DFT-PBEsol predicts that Cs2SnF6 in Fm-3m has a bulk elastic modulus of 20 GPa.

DFT (LDA) gives L10 PdFe in P4/mmm (spins ferromagnetic) a density of states within about 0.4 eV of the Fermi energy of 0.768 states/eV per atom, a spin polarization near EF of -58.40 % and a maximum site-projected spin moment of 2.819 μB. As measured, PdFe (P4/mmm) has an ordered moment of 3.01 μB (for Fe, extrapolated from room temperature to 0 K, by neutron diffraction).

PBE+U predicts that La2NiSnO6 in P21/c (+1.5% biaxial strain in the (001) plane) has a magnetization M of 0.20 Bohr magnetons per atom.

rev-vdW-DF2 gives SnSe in P4/nmm (remark: doubtful) a lowest q = 0 optical phonon frequency ν_opt (minus sign if imaginary) of 51.38 cm^-1.

SevenNet-l3i5 (machine-learned potential) gives FePtCo6 in P4/mmm a C44 of 130.6 GPa.

DFT-PBEsol gives NiAuSn8 in C222 (under biaxial strain of -2.4% in the (100) plane) an a-axis lattice constant of 6.519 angstrom, a b lattice parameter of 11.15 angstrom, a length of lattice vector c of 6.274 angstrom, a crystal density of 8.776 g/cm³, a mean nearest-neighbour distance of 2.693 angstrom and a minimum distance from Ni to its nearest neighbors of 2.658 angstrom.

DFT-PBE predicts that TaNbO5 in P2/m has a theoretical Eg (direct) of 2.662 eV.

PBE+U gives MgNi3Zn3O8 in R-3m a ΔEf of -1.48 eV/atom.